Computed values

alpha-quartz germanium dioxide (P3₁21, trigonal) | r²SCAN+D3(BJ) (remark: doubtful: it includes the strain energy of another functional's geometry) | energy of formation -1.74 eV/atom; vs experiment: formation enthalpy = -131.7 kcal/mol, or -1.904 eV/atom (quartz type)
orthorhombic PbAu₂Sb₂ (Cmcm, orthorhombic) | GGA-PBE | energy of formation 0.16 eV/atom
orthorhombic SnPbSTe (Amm2, orthorhombic) | rev-vdW-DF2 | energy of formation -0.36 eV/atom
cubic AgAuMg₂ (Fm-3m, cubic) | GGA-PBEsol | energy of formation -0.45 eV/atom
trigonal PtTeSe (P3m1, trigonal) | rev-vdW-DF2 | energy of formation -0.37 eV/atom
trigonal Al₂Tl (P-3m1, trigonal) | GGA-PBE | energy of formation 0.26 eV/atom
trigonal ordered In₀.₅Ga₀.₅Sb (P3m1, trigonal) | GGA-PBE | energy of formation -0.11 eV/atom
BaNbIr6Si4 (P6/mmm) | PET-OMat-S (machine-learned potential) | energy of formation -0.43 eV/atom
orthorhombic BeKN (Cmce, orthorhombic) | vdW-DF2 (remark: doubtful: it includes the strain energy of another functional's geometry) | energy of formation -0.80 eV/atom
trigonal GeBi₄Te₇ (P-3m1, trigonal) | r²SCAN (remark: doubtful: it includes the strain energy of another functional's geometry) | energy of formation -0.22 eV/atom; vs experiment: formation enthalpy = -191 kJ/mol (quantitative DTA)
orthorhombic InAgSeS (I2₁2₁2₁, orthorhombic) | LAK | energy of formation -0.67 eV/atom
tetragonal P₄As (I4/mmm, tetragonal) | PBE+rVV10L | energy of formation 0.36 eV/atom
rhombohedral Al₂CuNi (R3m, rhombohedral) | r²SCAN (remark: doubtful: it includes the strain energy of another functional's geometry) | energy of formation -0.10 eV/atom
rhombohedral InBP₂ (R3m, rhombohedral) | LAK (remark: doubtful: it includes the strain energy of another functional's geometry) | energy of formation 0.08 eV/atom
trigonal Ta₅HfC₆ (P-3m1, trigonal) | r²SCAN (remark: doubtful: it includes the strain energy of another functional's geometry) | energy of formation -0.81 eV/atom
monoclinic Fe₃LiO₂F₆ (P2₁/c, monoclinic) | PBE+U | energy of formation -2.50 eV/atom
tetragonal Ga₂NiTa (I4/mmm, tetragonal) | r²SCAN (remark: doubtful: it includes the strain energy of another functional's geometry) | energy of formation 0.02 eV/atom
AlB2-type Ni₂Th | GGA-PBEsol | energy of formation -0.41 eV/atom
Hf3GeSi2N8 (Pm) | PET-MAD-S 1.6 (machine-learned potential) | energy of formation -1.19 eV/atom
trigonal Cd₃SSeTe (P3m1, trigonal) | GGA-PBE | energy of formation -0.54 eV/atom
monoclinic RuNiHo₂O₆ (P2₁/c, monoclinic) | PBE+U | energy of formation -2.69 eV/atom
trigonal ordered NbS₀.₅SeTe₀.₅ (P3m1, trigonal) | PBE+D3(BJ) | energy of formation -0.82 eV/atom
orthorhombic HfPbCl₆ (Pmma, orthorhombic) | rVV10 | energy of formation -1.45 eV/atom
monoclinic Lu₄O₃Se₃ (Cm, monoclinic) | r²SCAN+D3(BJ) (remark: doubtful: it includes the strain energy of another functional's geometry) | energy of formation -3.04 eV/atom